Simulation summary

Co3Ru3TiTa [P4mm], (001) plane strained biaxially by -1% by PET-OMat-S (machine-learned potential) -> mean atomic volume 13 A^3/atom
Mo2WAl [P2/m] by PBEsol -> mean atomic volume 15 A^3/atom
Y2LuLaO6 [Pm], uniaxial ε_[010] = -3%, ε_⊥ = 0 by PBEsol (remark: doubtful) -> conduction-band effective mass 1.08 m₀
baddeleyite (ZrO2), shear strain of +1.2% between the [010] and [001] directions by PBEsol (remark: doubtful: the differences between the cells may be largely numerical noise or rounding) -> hole effective mass m_h* harmonically averaged over directions 2.381 m₀
PtPd2Co [P2/m] by optB88-vdW -> DOS within ~0.2 eV of E_F 1.355 states/eV per atom, average Fermi velocity 2.744 10⁵ m/s, spin polarization near the Fermi level -57.89 %, max. atomic spin moment m_s 1.977 Bohr magnetons
SnPbCs2Br6 [Fm-3m], uniaxial ε_[001] = +1.6%, ε_⊥ = 0 by PBEsol -> hole effective mass m_h* harmonically averaged over directions 0.083 m₀, elastic strain energy 1.513 meV/atom, uniaxial stress σ (positive in tension) 0.780 GPa
ordered PbHf0.5Zr0.5O3 [R3m], +1% axial strain in the [11-20] direction by PBE -> calculated VBM–CBM gap 3.0 eV
ordered In0.5Ga0.5N [P3m1] by HSE06 -> calculated smallest direct gap 1.442 eV [experimental value: In0.5Ga0.5N (alloy, wurtzite, P63mc): band gap = 1.75 eV (film, 295 K, optical absorption)]